Task: estimate the r²SCAN result for Ba8Sr6Ir in R-3.
Answer: net spin moment (with spin-orbit coupling) 1.03 μB per formula unit

Task: estimate the r2SCAN+U result for SrZnMn(PO4)2 in P-1.
Answer: electrons per atom (filled shells, Zn 3d) 9.9, band centre from the valence band top (filled shells, Zn 3d) -5.24 eV, electrons per atom (filled shells, Mn 3d) 5.2, band centre from the valence band top (filled shells, Mn 3d) -2.05 eV, electrons per atom (filled shells, P 3p) 1.0 and band centre from the valence band top (filled shells, P 3p) -5.94 eV

Q: What does r²SCAN give for Ag2Au7Ga2 in Immm, #71?
A: The volume is 17.7 Å³/atom.

Task: estimate the r²SCAN result for GdY(PO4)2 in I-4m2, #119.
Answer: energy above hull 2 meV/atom, cohesive energy 6.41 eV/atom and density 4.95 g/cm³

Q: What does r²SCAN give for Ni4CuSb in C2/m?
A: The states at the Fermi level is 0.63 per eV per atom.

Q: What does r²SCAN give for PrSeF in P4/nmm?
A: The distance to the next valence band is 0.00 eV.

Task: estimate the r²SCAN result for Ni3Ir in C2/m, #12.
Answer: elastic constant (C44) 157 GPa, elastic constant (C55) 110 GPa, elastic constant (C66) 96.6 GPa, elastic constant (C15) 12.6 GPa, elastic constant (C25) 19.5 GPa and elastic constant (C35) -53.4 GPa

Q: What does r²SCAN give for La2MnRh3P4 in P-4m2?
A: The elastic constant (C11) is 222 GPa, the elastic constant (C12) is 89.4 GPa, the elastic constant (C13) is 98.0 GPa, the elastic constant (C33) is 206 GPa, the elastic constant (C44) is 77.6 GPa and the elastic constant (C66) is 46.9 GPa.

Task: estimate the r2SCAN+rVV10 result for BaBiCuSe3 in P21/m, #11.
Answer: volume 27.7 Å³/atom

Q: What does r2SCAN+rVV10 give for CsSnI3 in P4/mbm?
A: The volume is 45.9 Å³/atom.
In the lab, CsSnI3 (Pnma) shows a volume of 43.59 Å³/atom (300 K, diffraction).

Q: What does r2SCAN+U shifted to the HSE06 gap give for Li4FeO4 in P-1, #2?
A: The refractive index at long wavelengths is 2.07, the electronic permittivity is 4.27, the refractive index at 589 nm is 2.53, the birefringence at long wavelengths is 0.253, the birefringence at 589 nm is 0.763 and the onset of direct absorption at 1 per μm is 1.90 eV.

Q: What does r²SCAN give for La2Pd2Ge in C2/c, #15 (remark: metallic, and in good metals electrons carry most of the heat)?
A: The bulk over shear modulus is 3.34, the longitudinal sound speed is 3.85 km/s, the transverse sound speed is 1.78 km/s, the mean sound speed is 2.01 km/s, the Debye temperature is 211 K and the minimum lattice thermal conductivity is 0.52 W/(m K).

Task: estimate the r²SCAN result for V4WAl in Cmmm, #65.
Answer: bulk modulus 177 GPa

Q: What does r²SCAN give for ScPtGa in Pnma, #62?
A: The reflectance (450 nm) is 45 %, the reflectance (550 nm) is 43 %, the reflectance (633 nm) is 45 % and the reflectance (650 nm) is 46 %.

Q: What does r2SCAN+rVV10 give for W3MoSe4S4 in P3m1, #156?
A: The electron effective mass is 0.64 m_e.

Q: What does r2SCAN+U give for Cs2Cu3CoF12 in C2/m?
A: The magnetisation is 0.086 T and the spin polarisation at Fermi level is 100 %.

Task: estimate the r²SCAN result for Mn2CoAl3 in P4/mmm.
Answer: formation energy -0.38 eV/atom

Task: estimate the r²SCAN result for YNbGa in P4/nmm, #129.
Answer: mean Bader basin volume (Y) 17.4 Å³, mean Bader basin volume (Nb) 19.6 Å³ and mean Bader basin volume (Ga) 28.5 Å³

Q: What does r²SCAN give for the 237Np Mössbauer spectrum of K2NpPuBr8 in P-1, #2?
A: The isomer shift against NpAl2 (Np) is 30 mm/s.

Q: What does r²SCAN give for GaHfSbO6 in P42nm, #102?
A: The mean Bader basin volume (Ga) is 7.1 Å³, the mean Bader basin volume (Hf) is 9.8 Å³, the mean Bader basin volume (Sb) is 8.9 Å³ and the mean Bader basin volume (O) is 12.8 Å³.

Task: estimate the r2SCAN+rVV10 result for NiV2S5 in Cmcm, #63.
Answer: magnetic moment 0.00 μB/atom

Q: What does r²SCAN give for MgFeGe in P4/nmm, #129?
A: The formation energy is -0.17 eV/atom.

Task: estimate the r2SCAN+rVV10 result for CsRb2GaAs2 in Ibam.
Answer: mean Bader basin volume (Cs) 38.8 Å³, mean Bader basin volume (Rb) 32.7 Å³, mean Bader basin volume (Ga) 17.2 Å³ and mean Bader basin volume (As) 44.2 Å³

Task: estimate the r2SCAN+U result for Sr4Ni3O9 in P321.
Answer: magnetic moment 0.04 μB/atom

Task: estimate the r2SCAN+U+rVV10 result for MnPaCl6 in P-31m, #162.
Answer: field gradient Vzz (Mn) -1.23 ×10²¹ V/m², field gradient's asymmetry (Mn) 0.00, quadrupole coupling size (Mn) 9.80 MHz, highest NQR line (Mn) 2.94 MHz, field gradient Vzz (Cl) -5.78 ×10²¹ V/m² and field gradient's asymmetry (Cl) 0.69

Task: estimate the r²SCAN result for MgPtZn4 in F-43m, #216.
Answer: field gradient Vzz (Mg) 0.00 ×10²¹ V/m², field gradient Vzz (Pt) 0.00 ×10²¹ V/m², field gradient Vzz (Zn) -2.66 ×10²¹ V/m², field gradient's asymmetry (Zn) 0.00, quadrupole coupling size (Zn) 7.86 MHz and highest NQR line (Zn) 2.36 MHz

Task: estimate the r²SCAN result for TlCuHfSe3 in Cmcm, #63.
Answer: mean Bader basin volume (Tl) 29.0 Å³, mean Bader basin volume (Cu) 13.4 Å³, mean Bader basin volume (Hf) 13.3 Å³ and mean Bader basin volume (Se) 29.2 Å³

Q: What does r²SCAN give for NH4FrF2 in Pnma, #62?
A: The electron effective mass is 0.45 m_e.

Task: estimate the r2SCAN+rVV10 shifted to the HSE06 gap result for TlNpS2Cl in P21/m, #11.
Answer: computed onset above band gap 0.03 eV, onset of direct absorption at 10 per μm 2.79 eV, direct absorption at 589 nm 0.00 per μm and efficiency of an ideal solar cell 0.5 μm thick by direct absorption 17.2 %

Task: estimate the r²SCAN result for Li3PrBi2 in P-3m1, #164.
Answer: states at Fermi level with spin-orbit coupling 0.08 per eV per atom

Task: estimate the r²SCAN result for wurtzite CdO in P63mc, #186.
Answer: computed band gap 0.18 eV
Measurements on CdO (Fm-3m) find an optical gap of 2.2 eV.

Q: What does r²SCAN give for Sc3As2Te in P63/mmc, #194?
A: The unscreened plasma energy of free electrons is 2.90 eV, the least unscreened plasma energy over polarisations is 0.57 eV, the lowest plasmon is 17.08 eV, the interband onset is 0.60 eV, the sunlight absorbed by an opaque piece is 60 % and the daylight through a 10 nm film is 43 %.